First-principles data

Compound  Space group  System  Theory  Remark  Result  experiment
Sr2NbInO6  Fm-3m  -  HSE06@PBE  -  calculated direct band gap 5.631 eV  -
RuMoCN  P6_3mc  -  r²SCAN  -  ΔEf 0.16 eV/atom  -
Cd4S2SeTe  P3m1  P3m1 order with 10% unlike pairs  MACE-MPA-0 (machine-learned potential)  -  relative energy taking the P3m1 atomic ordering with 40% unlike-species pairs as zero -2.363 meV/atom  -
TaNbSi2  R-3m  at 12 GPa  SevenNet-0 (machine-learned potential)  -  average volume per atom 15.5 Å^3/atom  -
LaCeO3  P3m1  +2.4% biaxial strain in the (0001) plane  PBEsol+D3(BJ)  -  magnetic moment per atom 0.20 μ_B/atom  -
Sn5C3Ge2  P3m1  -  PET-MAD-S 1.6 (machine-learned potential)  -  stiffness matrix element C44 7.36 GPa; νH 0.321; longitudinal wave speed cL in a polycrystal 3.218 km s⁻¹; polycrystalline shear wave velocity 1.651 km s⁻¹; Debye temperature (elastic) 199.7 K  -
HgTe  F-43m  -  r²SCAN  -  average volume per atom 35.6 Å^3/atom  volume = 33.50 Å³/atom (diffraction)
BaFe2S3  Cmcm  -  PBE  doubtful  average volume per atom 20.2 Å^3/atom  volume = 21.70 Å³/atom (diffraction)